- ScGe<sub>2</sub>SbTe<sub>5</sub> (#156), applied [1-100]–[0001] shear of +1.5%: r²SCANh computed E<sub>g</sub>^dir 0.741 eV
- cubic perovskite YAlO<sub>3</sub>, at 10 GPa: GW (G0W0@PBE) computed E<sub>g</sub>^dir 5.348 eV
- wurtzite Si<sub>0.5</sub>Ge<sub>0.5</sub>, +1% [1-100] uniaxial strain: GW (G0W0@PBEsol) computed E<sub>g</sub>^dir 0.806 eV
- Pb2ZrTiO6 (P4mm), -3% uniaxial strain along [110], other dimensions held: GGA-PBEsol computed E<sub>g</sub>^dir 2.011 eV
- Hf2ZrS2Se4, sheet, +0.75% uniaxial strain in its plane, at right angles to a shortest lattice vector: r²SCAN computed E<sub>g</sub>^dir 1.738 eV
- paraelectric LiNbO<sub>3</sub>, under biaxial strain of +3% in the (0001) plane, other dimensions fixed: WC computed E<sub>g</sub>^dir 2.342 eV [measured: unstrained LiNbO3 (R3c): smallest direct gap = 4.12 eV (optical absorption)]
- Pb<sub>3</sub>ZnO<sub>4</sub> (#8), lattice fixed to that of Sn<sub>3</sub>ZnO<sub>4</sub>: rev-vdW-DF2 computed E<sub>g</sub>^dir 0.894 eV
- Ga4Al2P5As (Cm): HSE06@PBE computed E<sub>g</sub>^dir 2.179 eV